Relaxed structures from a DFT study of Cd on Dy's site in Dy2O3 (Ia-3)

They can include metastable forms and reference structures, such as a clean host or a free molecule. Learned potentials proposed many of the starting structures, and made any amorphous part.

A periodic cell (CdDy31O48, charge -1), relaxed in HSE06:
80
Lattice="0 0 -10.5989 0 10.5989 0 10.5989 0 0" pbc="T T T"
Cd 0.003 0.005 -10.596
Dy 2.623 8.309 -10.597
O 3.804 1.375 -9.55
O 6.797 3.923 -9.564
O 1.495 6.664 -9.562
O 9.058 9.201 -9.523
O 9.521 1.538 -9.205
O 1.05 3.805 -9.226
O 6.344 6.794 -9.231
O 4.27 9.107 -9.229
O 6.662 1.038 -9.104
O 3.933 4.258 -9.096
O 9.226 6.329 -9.109
O 1.394 9.524 -9.065
Dy 5.303 2.645 -8.295
Dy 10.594 7.975 -8.312
Dy 8.308 0.004 -7.977
Dy 2.306 5.305 -7.956
Dy 7.611 5.291 -7.961
Dy 2.977 10.596 -7.961
Dy 10.593 2.64 -7.622
Dy 5.305 7.957 -7.615
O 1.373 1.051 -6.795
O 9.227 4.254 -6.796
O 3.931 6.346 -6.802
O 6.674 9.56 -6.801
O 4.258 1.505 -6.666
O 6.346 3.799 -6.669
O 1.036 6.797 -6.677
O 9.558 9.101 -6.666
O 6.799 6.667 -6.351
O 9.105 1.372 -6.33
O 1.504 3.935 -6.343
O 3.804 9.229 -6.348
Dy 5.298 0 -5.302
Dy 10.598 -0.001 -5.302
Dy 2.645 2.306 -5.297
Dy 7.956 2.987 -5.294
Dy 5.299 5.299 -5.302
Dy 10.597 5.299 -5.302
Dy 2.64 7.612 -5.31
Dy 7.952 8.291 -5.306
O 6.793 1.369 -4.256
O 3.798 3.932 -4.254
O 9.092 6.663 -4.262
O 1.492 9.226 -4.273
O 1.038 1.497 -3.937
O 9.56 3.8 -3.926
O 4.25 6.8 -3.935
O 6.338 9.093 -3.938
O 3.923 1.037 -3.803
O 6.665 4.25 -3.801
O 1.368 6.345 -3.808
O 9.222 9.547 -3.808
Dy 5.29 2.64 -2.989
Dy 0.001 7.959 -2.981
Dy 7.62 0.002 -2.641
Dy 2.985 5.307 -2.644
Dy 8.29 5.294 -2.649
Dy 2.288 10.594 -2.626
Dy 0.002 2.623 -2.293
Dy 5.294 7.953 -2.31
O 9.201 1.077 -1.541
O 1.371 4.27 -1.496
O 6.662 6.339 -1.508
O 3.935 9.559 -1.5
O 6.327 1.493 -1.375
O 4.252 3.805 -1.373
O 9.547 6.791 -1.378
O 1.08 9.056 -1.402
O 1.536 1.395 -1.077
O 6.791 9.223 -1.053
O 9.1 3.935 -1.042
O 3.8 6.675 -1.04
Dy 5.298 0 -0.003
Dy 7.973 2.289 -0.007
Dy 2.639 2.979 -0.006
Dy 5.298 5.299 -0.002
Dy 10.598 5.298 -0.002
Dy 7.959 7.619 0

A periodic cell (CdDy31O48, charge -2, net moment 1 μB), relaxed in HSE06:
80
Lattice="0 0 -10.5989 0 10.5989 0 10.5989 0 0" pbc="T T T"
Dy 2.619 2.969 -10.573
Dy 5.296 5.311 -10.592
Dy 7.971 7.642 -10.582
Dy 2.622 8.301 -10.581
Cd 0.207 0.207 -10.392
O 3.843 1.39 -9.566
O 6.781 3.938 -9.561
O 1.494 6.634 -9.579
O 9.068 9.213 -9.489
O 1.033 3.843 -9.21
O 6.351 6.803 -9.219
O 4.303 9.113 -9.234
O 6.633 1.02 -9.105
O 9.34 1.685 -9.109
O 3.936 4.271 -9.081
O 9.21 6.316 -9.109
O 1.49 9.341 -8.915
Dy 5.307 2.645 -8.3
Dy 10.572 7.95 -8.284
Dy 2.969 0.026 -7.98
Dy 8.3 0.019 -7.977
Dy 2.299 5.307 -7.954
Dy 7.614 5.284 -7.954
Dy 0.026 2.619 -7.63
Dy 5.309 7.971 -7.608
O 1.389 1.033 -6.756
O 9.241 4.261 -6.784
O 3.936 6.353 -6.804
O 6.678 9.563 -6.792
O 4.271 1.518 -6.663
O 6.352 3.796 -6.662
O 1.037 6.781 -6.662
O 9.546 9.089 -6.652
O 9.113 1.366 -6.296
O 1.518 3.937 -6.328
O 6.805 6.664 -6.339
O 3.814 9.242 -6.338
Dy 5.311 0.007 -5.302
Dy 2.645 2.299 -5.292
Dy 7.97 2.991 -5.29
Dy 0.007 5.297 -5.288
Dy 5.297 5.298 -5.301
Dy 2.645 7.615 -5.315
Dy 7.957 8.294 -5.295
Dy 0 10.588 -5.302
O 9.1 6.668 -4.251
O 1.49 9.211 -4.283
O 6.803 1.38 -4.247
O 3.795 3.936 -4.246
O 1.019 1.494 -3.965
O 9.562 3.807 -3.921
O 4.26 6.805 -3.935
O 6.347 9.1 -3.93
O 3.937 1.038 -3.818
O 6.664 4.26 -3.794
O 1.379 6.351 -3.796
O 9.229 9.542 -3.791
Dy 5.284 2.645 -2.984
Dy 0.017 7.972 -2.957
Dy 7.641 0.017 -2.627
Dy 2.991 5.309 -2.628
Dy 8.293 5.304 -2.642
Dy 2.315 10.572 -2.649
Dy 0.019 2.622 -2.298
Dy 5.304 7.957 -2.305
O 9.213 1.11 -1.53
O 1.365 4.303 -1.486
O 6.668 6.348 -1.499
O 3.947 9.547 -1.51
O 6.315 1.49 -1.388
O 4.261 3.815 -1.357
O 9.542 6.808 -1.37
O 1.11 9.069 -1.386
O 1.685 1.49 -1.258
O 9.089 3.948 -1.053
O 6.807 9.229 -1.057
O 3.807 6.679 -1.037
Dy 5.297 0.001 -0.011
Dy 7.95 2.315 -0.027
Dy 10.588 5.297 0.001

A periodic cell (CdDy31O48, charge -3), relaxed in HSE06:
80
Lattice="0 0 -10.5989 0 10.5989 0 10.5989 0 0" pbc="T T T"
Dy 2.607 2.961 -10.563
Dy 5.278 5.316 -10.588
Dy 7.964 7.648 -10.577
Dy 2.611 8.287 -10.559
Cd 0.474 0.474 -10.125
O 3.863 1.402 -9.577
O 6.75 3.942 -9.581
O 1.48 6.603 -9.609
O 9.024 9.186 -9.436
O 1.022 3.864 -9.198
O 6.347 6.797 -9.217
O 4.333 9.118 -9.248
O 6.602 0.99 -9.119
O 3.929 4.271 -9.073
O 9.19 6.292 -9.117
O 9.139 1.87 -8.991
O 1.608 9.139 -8.73
Dy 5.31 2.634 -8.316
Dy 10.543 7.929 -8.269
Dy 2.96 0.035 -7.992
Dy 8.287 0.04 -7.988
Dy 2.283 5.311 -7.965
Dy 7.611 5.257 -7.964
Dy 0.035 2.607 -7.638
Dy 5.309 7.978 -7.615
O 9.236 4.268 -6.766
O 3.936 6.35 -6.814
O 6.687 9.56 -6.795
O 1.401 1.022 -6.735
O 4.271 1.527 -6.669
O 6.349 3.786 -6.663
O 1.017 6.751 -6.657
O 9.535 9.078 -6.641
O 9.117 1.351 -6.266
O 1.526 3.93 -6.328
O 6.803 6.655 -6.346
O 3.833 9.237 -6.331
Dy 5.316 0.011 -5.321
Dy 2.634 2.283 -5.288
Dy 7.978 2.985 -5.29
Dy 0.011 5.278 -5.283
Dy 5.291 5.291 -5.308
Dy 2.635 7.611 -5.342
Dy 7.956 8.285 -5.294
Dy 0.001 10.571 -5.311
O 6.796 1.382 -4.251
O 9.097 6.656 -4.256
O 1.482 9.19 -4.307
O 3.785 3.937 -4.249
O 0.99 1.48 -3.996
O 9.56 3.804 -3.912
O 4.253 6.804 -3.944
O 6.343 9.097 -3.943
O 3.941 1.018 -3.848
O 6.654 4.253 -3.795
O 1.382 6.348 -3.802
O 9.227 9.527 -3.786
Dy 5.257 2.636 -2.988
Dy 0.021 7.965 -2.951
Dy 2.33 10.543 -2.67
Dy 7.648 0.022 -2.634
Dy 2.984 5.309 -2.621
Dy 8.284 5.305 -2.643
Dy 0.04 2.611 -2.312
Dy 5.305 7.956 -2.314
O 9.186 1.162 -1.574
O 1.868 1.608 -1.459
O 1.351 4.333 -1.481
O 6.656 6.343 -1.502
O 3.958 9.536 -1.521
O 6.291 1.482 -1.409
O 4.268 3.833 -1.362
O 9.526 6.813 -1.372
O 1.163 9.024 -1.414
O 9.078 3.958 -1.063
O 6.813 9.228 -1.072
O 3.804 6.688 -1.039
Dy 7.928 2.33 -0.056
Dy 5.288 0.002 -0.028
Dy 10.571 5.288 0.001

A periodic cell (CdDy31O48, net moment 1 μB), relaxed in HSE06 with forces of up to 0.15 eV/Å left:
80
Lattice="0 0 -10.5989 0 10.5989 0 10.5989 0 0" pbc="T T T"
O 3.815 1.377 -9.553
O 6.809 3.922 -9.562
O 1.496 6.686 -9.558
O 9.047 9.187 -9.517
O 9.588 1.471 -9.251
O 1.046 3.809 -9.229
O 6.335 6.797 -9.23
O 4.238 9.102 -9.228
O 6.679 1.042 -9.102
O 3.936 4.265 -9.09
O 9.227 6.33 -9.105
O 1.349 9.585 -9.129
Dy 5.306 2.652 -8.298
Dy 10.574 7.957 -8.317
Dy 2.989 0.021 -7.958
Dy 2.305 5.311 -7.952
Dy 7.606 5.303 -7.952
Dy 8.3 10.57 -7.964
Dy 0.023 2.646 -7.613
Dy 5.297 7.951 -7.612
O 1.379 1.042 -6.793
O 9.234 4.25 -6.809
O 3.925 6.351 -6.797
O 6.667 9.553 -6.8
O 4.254 1.499 -6.676
O 6.347 3.798 -6.673
O 1.037 6.807 -6.675
O 9.561 9.091 -6.663
O 9.108 1.372 -6.369
O 1.499 3.927 -6.351
O 6.794 6.669 -6.344
O 3.787 9.234 -6.349
Dy 5.298 -0.001 -5.302
Dy 10.597 0 -5.302
Dy 2.65 2.31 -5.294
Dy 7.959 2.987 -5.307
Dy 5.298 5.299 -5.302
Dy 10.597 5.3 -5.302
Dy 2.638 7.611 -5.296
Dy 7.946 8.289 -5.311
O 6.809 1.364 -4.255
O 3.802 3.929 -4.259
O 9.096 6.672 -4.253
O 1.488 9.226 -4.236
O 1.036 1.507 -3.941
O 9.56 3.791 -3.929
O 4.25 6.8 -3.931
O 6.343 9.098 -3.928
O 3.929 1.045 -3.803
O 6.671 4.248 -3.807
O 1.363 6.348 -3.795
O 9.218 9.555 -3.81
Dy 5.301 2.648 -2.992
Dy 10.574 7.952 -2.991
Dy 2.99 5.296 -2.651
Dy 8.292 5.286 -2.652
Dy 2.296 0.027 -2.64
Dy 7.607 10.578 -2.647
Dy 0.021 2.641 -2.288
Dy 5.289 7.946 -2.306
O 9.248 1.013 -1.474
O 1.37 4.267 -1.499
O 6.661 6.333 -1.515
O 3.917 9.556 -1.502
O 6.358 1.496 -1.376
O 4.26 3.801 -1.374
O 9.549 6.789 -1.375
O 1.008 9.127 -1.353
O 1.549 1.412 -1.087
O 6.782 9.22 -1.052
O 9.101 3.912 -1.045
O 3.787 6.676 -1.041
Cd -0.001 0 -0.002
Dy 5.298 -0.001 -0.002
Dy 7.96 2.283 0.001
Dy 2.649 2.987 -0.002
Dy -0.001 5.299 -0.003
Dy 5.298 5.299 -0.003
Dy 7.947 7.611 -0.001
Dy 2.636 8.315 -0.006

A periodic cell (CdDy31O48, charge +1, net moment 2 μB), relaxed in DD-RSH-CAM with forces of up to 0.11 eV/Å left:
80
Lattice="0 0 -10.5989 0 10.5989 0 10.5989 0 0" pbc="T T T"
Dy 5.303 5.34 -10.593
Dy 5.29 10.581 -10.598
Dy 2.73 3.056 -10.532
O 3.8 1.382 -9.553
O 6.782 3.949 -9.552
O 1.492 6.673 -9.567
O 9.028 9.197 -9.504
O 9.482 1.627 -9.187
O 1.055 3.797 -9.214
O 6.352 6.809 -9.221
O 4.237 9.109 -9.225
O 6.693 1.065 -9.115
O 3.942 4.276 -9.081
O 9.24 6.326 -9.117
O 1.336 9.579 -9.132
Dy 5.312 2.653 -8.271
Dy 10.594 7.961 -8.302
Dy 2.959 0.003 -7.958
Dy 2.309 5.333 -7.941
Dy 7.617 5.313 -7.946
Dy 8.244 10.528 -7.939
Dy 5.288 7.95 -7.61
Dy 0.075 2.721 -7.534
O 1.38 1.072 -6.761
O 9.245 4.276 -6.777
O 3.927 6.348 -6.8
O 6.666 9.546 -6.797
O 4.252 1.5 -6.673
O 6.354 3.81 -6.674
O 1.041 6.802 -6.674
O 9.541 9.097 -6.659
O 9.104 1.391 -6.449
O 1.517 3.954 -6.317
O 6.792 6.676 -6.344
O 3.798 9.233 -6.345
Dy 5.308 0.003 -5.308
Dy 10.581 0 -5.319
Dy 2.667 2.311 -5.278
Dy 7.944 2.99 -5.322
Dy 0 5.324 -5.281
Dy 5.302 5.304 -5.299
Dy 2.656 7.597 -5.309
Dy 7.941 8.281 -5.29
O 6.826 1.368 -4.254
O 1.477 9.213 -4.319
O 3.812 3.929 -4.242
O 9.097 6.675 -4.25
O 1.056 1.471 -3.879
O 9.55 3.779 -3.924
O 4.249 6.788 -3.924
O 6.348 9.107 -3.923
O 3.945 1.042 -3.822
O 6.68 4.247 -3.815
O 1.37 6.344 -3.785
O 9.229 9.572 -3.8
Dy 5.302 2.655 -3.003
Dy 10.593 7.95 -2.999
Dy 2.357 10.504 -2.758
Dy 8.278 5.311 -2.66
Dy 2.986 5.29 -2.646
Dy 7.612 10.579 -2.635
Dy 10.522 2.636 -2.323
Dy 5.299 7.943 -2.314
O 1.381 4.129 -1.495
O 6.671 6.344 -1.502
O 3.94 9.55 -1.508
O 9.231 1.047 -1.394
O 6.32 1.485 -1.391
O 4.283 3.818 -1.358
O 9.569 6.795 -1.374
O 1.098 9.113 -1.444
O 1.639 1.374 -1.104
O 9.08 3.933 -1.064
O 3.786 6.674 -1.045
O 6.792 9.22 -1.042
Dy 7.848 2.35 -0.063
Cd 10.469 10.341 -0.11
Dy 10.597 5.292 -0.005
Dy 7.947 7.597 -0.002
Dy 2.634 8.314 -0.009

A periodic cell (CdDy31O48, charge -1), relaxed in DD-RSH-CAM with forces of up to 0.11 eV/Å left:
80
Lattice="0 0 -10.5989 0 10.5989 0 10.5989 0 0" pbc="T T T"
Cd 0.003 0.004 -10.597
O 6.795 3.922 -9.562
O 1.493 6.666 -9.561
O 3.807 1.376 -9.548
O 9.065 9.204 -9.527
O 9.525 1.53 -9.208
O 1.052 3.807 -9.225
O 6.347 6.793 -9.231
O 4.266 9.109 -9.229
O 6.664 1.04 -9.107
O 3.932 4.255 -9.099
O 9.226 6.332 -9.11
O 1.391 9.529 -9.072
Dy 5.304 2.645 -8.294
Dy 10.596 7.978 -8.313
Dy 8.309 0.003 -7.98
Dy 2.306 5.306 -7.957
Dy 7.612 5.291 -7.961
Dy 2.975 10.595 -7.962
Dy 10.592 2.639 -7.624
Dy 5.304 7.957 -7.616
O 1.374 1.053 -6.793
O 9.227 4.252 -6.795
O 3.93 6.349 -6.8
O 6.676 9.558 -6.799
O 4.255 1.503 -6.668
O 6.349 3.801 -6.671
O 1.038 6.796 -6.679
O 9.557 9.104 -6.668
O 6.797 6.668 -6.353
O 3.805 9.228 -6.35
O 9.107 1.372 -6.334
O 1.501 3.933 -6.346
Dy 5.298 -0.001 -5.303
Dy 10.598 -0.001 -5.301
Dy 2.644 2.306 -5.296
Dy 7.956 2.986 -5.294
Dy 5.299 5.3 -5.302
Dy 10.597 5.299 -5.302
Dy 2.64 7.613 -5.31
Dy 7.952 8.291 -5.306
O 6.791 1.37 -4.253
O 3.8 3.931 -4.251
O 9.094 6.664 -4.259
O 1.49 9.226 -4.27
O 1.04 1.495 -3.935
O 9.558 3.802 -3.925
O 4.247 6.797 -3.933
O 6.341 9.096 -3.936
O 3.921 1.039 -3.805
O 6.666 4.248 -3.803
O 1.369 6.347 -3.81
O 9.221 9.546 -3.81
Dy 5.291 2.64 -2.988
Dy 0.001 7.96 -2.979
Dy 7.622 0.002 -2.64
Dy 2.984 5.307 -2.643
Dy 8.29 5.294 -2.649
Dy 2.287 10.596 -2.623
Dy 0 2.62 -2.292
Dy 5.294 7.953 -2.31
O 9.203 1.073 -1.534
O 1.371 4.266 -1.494
O 6.664 6.342 -1.505
O 3.933 9.558 -1.498
O 6.331 1.491 -1.375
O 4.25 3.807 -1.374
O 9.545 6.789 -1.379
O 1.076 9.063 -1.399
O 1.528 1.392 -1.073
O 6.789 9.222 -1.055
O 9.102 3.933 -1.043
O 3.801 6.676 -1.042
Dy 5.298 0 -0.003
Dy 7.976 2.288 -0.005
Dy 2.637 2.977 -0.006
Dy 5.298 5.299 -0.002
Dy 10.597 5.298 -0.002
Dy 7.96 7.621 0
Dy 2.62 8.31 0

A periodic cell (CdDy31O48, charge -2, net moment 1 μB), relaxed in DD-RSH-CAM:
80
Lattice="0 0 -10.5989 0 10.5989 0 10.5989 0 0" pbc="T T T"
Dy 5.287 5.304 -10.589
Dy 7.971 7.645 -10.583
Dy 2.624 8.304 -10.584
Dy 2.597 2.951 -10.549
Cd 0.19 0.19 -10.409
O 3.88 1.393 -9.579
O 6.784 3.941 -9.556
O 1.493 6.649 -9.574
O 9.088 9.223 -9.502
O 1.019 3.88 -9.206
O 6.349 6.805 -9.221
O 4.292 9.119 -9.236
O 6.649 1.025 -9.106
O 9.368 1.645 -9.13
O 3.931 4.266 -9.078
O 9.208 6.331 -9.111
O 1.469 9.368 -8.954
Dy 5.311 2.647 -8.3
Dy 10.583 7.954 -8.288
Dy 2.95 0.05 -8.002
Dy 8.303 0.016 -7.975
Dy 2.299 5.311 -7.952
Dy 7.616 5.289 -7.952
Dy 0.05 2.598 -7.649
Dy 5.297 7.974 -7.611
O 9.245 4.253 -6.795
O 3.936 6.357 -6.796
O 6.677 9.556 -6.79
O 1.392 1.02 -6.719
O 4.266 1.521 -6.667
O 6.356 3.803 -6.662
O 1.042 6.784 -6.658
O 9.546 9.092 -6.653
O 9.118 1.363 -6.307
O 1.521 3.932 -6.333
O 6.8 6.67 -6.343
O 3.804 9.245 -6.346
Dy 5.304 0.01 -5.312
Dy 2.646 2.3 -5.288
Dy 7.973 2.988 -5.302
Dy 0.01 5.287 -5.295
Dy 5.298 5.299 -5.3
Dy 2.646 7.617 -5.31
Dy 7.953 8.294 -5.292
Dy 10.597 10.591 -5.29
O 9.106 6.668 -4.255
O 1.488 9.209 -4.269
O 6.804 1.378 -4.249
O 3.803 3.937 -4.242
O 1.024 1.494 -3.95
O 9.556 3.809 -3.922
O 4.256 6.8 -3.929
O 6.344 9.107 -3.931
O 3.94 1.042 -3.815
O 6.67 4.257 -3.799
O 1.378 6.35 -3.794
O 9.226 9.537 -3.791
Dy 5.289 2.647 -2.982
Dy 0.015 7.971 -2.954
Dy 7.645 0.016 -2.628
Dy 2.987 5.297 -2.625
Dy 8.293 5.307 -2.646
Dy 2.31 10.583 -2.645
Dy 0.015 2.624 -2.296
Dy 5.307 7.953 -2.305
O 9.223 1.097 -1.511
O 1.363 4.292 -1.48
O 6.668 6.344 -1.492
O 3.946 9.546 -1.507
O 6.33 1.489 -1.39
O 4.254 3.804 -1.354
O 9.536 6.808 -1.373
O 1.097 9.088 -1.376
O 1.645 1.469 -1.231
O 9.092 3.947 -1.054
O 6.808 9.226 -1.062
O 3.808 6.677 -1.044
Dy 5.309 -0.001 -0.009
Dy 7.954 2.311 -0.016
Dy 10.59 5.31 -0.001

A periodic cell (CdDy31O48, charge -3), relaxed in DD-RSH-CAM:
80
Lattice="0 0 -10.5989 0 10.5989 0 10.5989 0 0" pbc="T T T"
Dy 2.604 2.955 -10.56
Dy 5.279 5.313 -10.588
Dy 10.572 5.29 -10.597
Dy 7.964 7.649 -10.578
Dy 2.616 8.285 -10.56
Cd 0.443 0.444 -10.156
O 3.872 1.403 -9.573
O 6.751 3.942 -9.576
O 1.478 6.607 -9.605
O 9.024 9.185 -9.432
O 1.025 3.873 -9.196
O 6.348 6.795 -9.217
O 4.329 9.121 -9.247
O 6.607 0.994 -9.121
O 3.928 4.268 -9.075
O 9.191 6.298 -9.12
O 9.147 1.855 -8.998
O 1.602 9.147 -8.745
Dy 5.311 2.635 -8.315
Dy 10.547 7.931 -8.267
Dy 2.955 0.038 -7.995
Dy 8.284 0.039 -7.984
Dy 2.284 5.312 -7.964
Dy 7.614 5.261 -7.963
Dy 0.038 2.604 -7.644
Dy 5.307 7.979 -7.616
O 9.236 4.266 -6.766
O 3.935 6.354 -6.809
O 6.686 9.557 -6.789
O 1.403 1.026 -6.727
O 4.268 1.524 -6.671
O 6.353 3.79 -6.664
O 1.022 6.751 -6.657
O 9.534 9.082 -6.641
O 9.12 1.352 -6.27
O 1.524 3.928 -6.331
O 6.8 6.657 -6.348
O 3.833 9.236 -6.333
Dy 5.313 0.011 -5.32
Dy 2.635 2.285 -5.287
Dy 7.978 2.984 -5.292
Dy 0.01 5.279 -5.286
Dy 5.291 5.292 -5.308
Dy 2.635 7.614 -5.339
Dy 7.956 8.284 -5.294
Dy 0.002 10.573 -5.31
O 6.794 1.383 -4.25
O 9.1 6.657 -4.253
O 1.48 9.192 -4.301
O 3.79 3.935 -4.246
O 0.994 1.478 -3.992
O 9.557 3.81 -3.913
O 4.251 6.801 -3.942
O 6.346 9.1 -3.941
O 3.942 1.023 -3.848
O 6.656 4.251 -3.799
O 1.382 6.349 -3.804
O 9.226 9.525 -3.788
Dy 5.26 2.636 -2.984
Dy 0.021 7.964 -2.951
Dy 2.331 10.547 -2.668
Dy 7.648 0.022 -2.634
Dy 2.983 5.307 -2.621
Dy 8.283 5.305 -2.643
Dy 0.038 2.616 -2.315
Dy 5.305 7.956 -2.316
O 9.185 1.167 -1.574
O 1.853 1.601 -1.451
O 1.351 4.329 -1.478
O 6.657 6.346 -1.499
O 3.958 9.534 -1.518
O 6.297 1.48 -1.407
O 4.265 3.834 -1.363
O 9.524 6.811 -1.373
O 1.167 9.024 -1.414
O 9.081 3.958 -1.065
O 6.81 9.226 -1.074
O 3.809 6.686 -1.042
Dy 7.93 2.331 -0.052
Dy 5.289 0.002 -0.026

A periodic cell (CdDy31O48, net moment 1 μB), relaxed in DD-RSH-CAM with forces of up to 0.12 eV/Å left:
80
Lattice="0 0 -10.5989 0 10.5989 0 10.5989 0 0" pbc="T T T"
Dy 2.64 2.987 -10.596
Dy 10.596 5.292 -10.594
Dy 7.953 7.63 -10.596
Cd 10.578 0.124 -10.52
Dy 2.735 8.259 -10.531
O 3.807 1.373 -9.556
O 6.797 3.923 -9.561
O 1.504 6.668 -9.555
O 9.082 9.227 -9.543
O 9.496 1.567 -9.181
O 1.047 3.807 -9.222
O 6.34 6.798 -9.23
O 4.282 9.105 -9.211
O 1.397 9.539 -9.182
O 6.662 1.038 -9.11
O 3.932 4.259 -9.101
O 9.228 6.35 -9.109
Dy 5.302 2.65 -8.294
Dy 10.597 7.981 -8.329
Dy 2.976 0.009 -7.969
Dy 8.306 0.008 -7.968
Dy 7.61 5.294 -7.962
Dy 2.309 5.302 -7.95
Dy 10.594 2.643 -7.61
Dy 5.305 7.944 -7.597
O 1.37 1.027 -6.797
O 9.224 4.246 -6.801
O 3.922 6.352 -6.788
O 6.672 9.557 -6.802
O 4.249 1.494 -6.679
O 6.345 3.8 -6.673
O 1.042 6.812 -6.677
O 9.571 9.109 -6.674
O 6.796 6.667 -6.352
O 9.116 1.363 -6.316
O 1.501 3.932 -6.346
O 3.778 9.235 -6.345
Dy 5.303 0 -5.312
Dy 10.598 0 -5.289
Dy 2.651 2.315 -5.316
Dy 7.949 2.984 -5.301
Dy 5.298 5.296 -5.304
Dy 10.595 5.286 -5.325
Dy 2.643 7.612 -5.292
Dy 7.936 8.302 -5.326
O 6.79 1.368 -4.257
O 3.804 3.924 -4.258
O 9.084 6.659 -4.272
O 1.491 9.21 -4.139
O 1.055 1.506 -3.94
O 9.552 3.801 -3.932
O 4.241 6.789 -3.932
O 6.333 9.096 -3.943
O 3.929 1.051 -3.805
O 6.67 4.252 -3.803
O 1.356 6.327 -3.817
O 9.21 9.533 -3.825
Dy 10.519 7.881 -3.059
Dy 5.306 2.652 -2.993
Dy 2.986 5.287 -2.651
Dy 7.616 0.001 -2.644
Dy 2.345 0.078 -2.647
Dy 8.281 5.282 -2.646
Dy 10.593 2.636 -2.297
Dy 5.299 7.943 -2.322
O 9.212 1.066 -1.525
O 1.369 4.26 -1.49
O 6.673 6.346 -1.506
O 3.894 9.53 -1.485
O 6.329 1.488 -1.379
O 4.249 3.796 -1.376
O 9.558 6.805 -1.38
O 1.08 9.008 -1.389
O 1.523 1.382 -1.072
O 3.814 6.656 -1.052
O 6.776 9.223 -1.061
O 9.099 3.936 -1.046
Dy 5.31 0.01 -0.004
Dy 7.96 2.296 -0.009
Dy 5.311 5.287 -0.007

A periodic cell (CdDy31O48, charge +1, net moment 2 μB), relaxed in HSE06:
80
Lattice="0 0 -10.5989 0 10.5989 0 10.5989 0 0" pbc="T T T"
Dy 7.93 2.311 -10.592
Dy 2.663 3.005 -10.561
Cd 0 10.576 -10.587
O 3.809 1.378 -9.563
O 6.803 3.93 -9.557
O 1.498 6.683 -9.562
O 9.117 9.244 -9.587
O 9.6 1.453 -9.267
O 1.041 3.813 -9.225
O 6.345 6.809 -9.237
O 4.238 9.108 -9.231
O 6.686 1.051 -9.1
O 3.92 4.253 -9.103
O 9.228 6.362 -9.113
O 1.352 9.589 -9.124
Dy 5.308 2.655 -8.286
Dy 0.005 7.952 -8.307
Dy 7.61 5.312 -7.952
Dy 2.99 0.021 -7.95
Dy 2.306 5.316 -7.946
Dy 8.292 10.577 -7.948
Dy 0.038 2.661 -7.598
Dy 5.29 7.949 -7.613
O 1.379 1.048 -6.784
O 9.237 4.253 -6.814
O 3.925 6.346 -6.8
O 6.668 9.555 -6.806
O 4.255 1.502 -6.672
O 6.348 3.807 -6.677
O 1.04 6.807 -6.675
O 9.553 9.096 -6.682
O 9.105 1.374 -6.392
O 1.497 3.925 -6.347
O 6.794 6.674 -6.349
O 3.789 9.234 -6.348
Dy 5.296 0.001 -5.304
Dy 10.596 0.002 -5.308
Dy 2.656 2.31 -5.287
Dy 7.948 2.987 -5.317
Dy 5.299 5.3 -5.303
Dy 10.595 5.306 -5.303
Dy 2.648 7.607 -5.297
Dy 7.944 8.287 -5.313
O 6.813 1.359 -4.257
O 3.806 3.926 -4.252
O 9.096 6.674 -4.256
O 1.493 9.227 -4.24
O 1.044 1.499 -3.909
O 9.553 3.792 -3.935
O 4.25 6.795 -3.929
O 6.347 9.102 -3.922
O 3.928 1.041 -3.791
O 6.673 4.248 -3.812
O 1.362 6.345 -3.789
O 9.223 9.563 -3.812
Dy 5.31 2.65 -2.993
Dy 10.572 7.946 -2.995
Dy 2.989 5.29 -2.653
Dy 8.282 5.292 -2.661
Dy 2.294 10.591 -2.668
Dy 7.597 10.558 -2.663
Dy 10.589 2.67 -2.309
Dy 5.283 7.942 -2.309
O 1.375 4.214 -1.501
O 6.667 6.342 -1.506
O 3.912 9.561 -1.503
O 9.265 0.996 -1.44
O 6.388 1.497 -1.379
O 4.256 3.786 -1.362
O 9.553 6.784 -1.381
O 1.006 9.139 -1.356
O 9.095 3.91 -1.054
O 1.439 1.344 -1
O 3.787 6.672 -1.044
O 6.781 9.221 -1.048
Dy 5.299 5.307 -0.004
Dy 10.597 5.303 -0.003
Dy 7.946 7.606 -0.026
Dy 2.647 8.309 -0.005
Dy 5.299 10.597 -0.002
